* open-framework Si (Si24), neutral vacancy (site 1 of 3), cell size N_atoms = 36: PBE (remark: doubtful: the moment doesn't fit the electron count, so bands are partly filled on this k-mesh) net spin magnetisation per cell 1.109 Bohr magnetons, maximum local spin moment 0.175 Bohr magnetons
* KWN2F [No. 47], O-on-F substitution, site fraction 1/6: LDA N(E) within ~0.4 eV of EF 0.267 states/eV per atom
* CuSnO2 [No. 99], freestanding sheet, thickness of 2 layers: PBE+D3 (remark: doubtful) N(E) within ~0.2 eV of EF 0.328 states/eV per atom
* NaS2 [I-42d], P substituting for S (4-fold site), 1 in 16: PBE energy of substitution 1.6 eV
* TaWMoP3 [No. 156], neutral Ta-on-Mo antisite defect, cell size N_atoms = 24: PBEsol N(E) within ~0.4 eV of EF 0.380 states/eV per atom
* FeNi2Zn [No. 47], (110) facet, film thickness 8.1 Å: PBE N(E) within ~0.2 eV of EF 0.698 states/eV per atom, near-EF spin polarization -49.43 %, maximum local spin moment 2.873 Bohr magnetons
* VMnAlB2 [Amm2], (010) surface, 7.3 Å film: PBEsol (remark: doubtful) average nearest-neighbour interatomic distance 1.993 Å, slab thickness between the outermost nuclei 5.922 Å, shortest interatomic contact 1.715 Å
* WMo3N2 [Imm2], (010) surface, 8.5 Å film: PBE N(E) within ~0.2 eV of EF 0.647 states/eV per atom
* Cu12AlZnBi2 [No. 187], Pb-on-Bi substitution, 16.7% Pb doping: r²SCAN+rVV10 N(E) within ~0.4 eV of EF 0.281 states/eV per atom
* IrRh4Al5 [No. 83], neutral Ir-on-Rh antisite defect, cell size N_atoms = 30: r²SCAN+rVV10 (remark: doubtful) N(E) within ~0.4 eV of EF 0.254 states/eV per atom
* HfTi2Ta2NbN6 [No. 25]: LDA calculated band gap 0.0 eV
* KMo3S3 [No. 176], (0001) facet, film thickness 6.6 Å: PBE (remark: doubtful: it includes the strain energy of another functional's geometry) γ_surf 1.0 J/m²
* Sr3ZrHf2O9 [Cmmm]: r2SCAN calculated band gap 4.2 eV
* zinc-blende ZnS, (110) facet, film thickness 9.5 Å: PBE0@PBE EA 2.9 eV; vs observed: electron affinity = 3.8 eV ((110) face, photoemission ionisation energy minus band gap)
* delta′-NbN, (10-10) facet, film thickness 7.7 Å: PBE N(E) within ~0.2 eV of EF 0.474 states/eV per atom
* B27 TiSi, (100) facet, film thickness 16.3 Å: LDA calculated band gap 0.0 eV; vs observed: bulk TiSi (Pnma): band gap = 0 eV (metallic, no gap)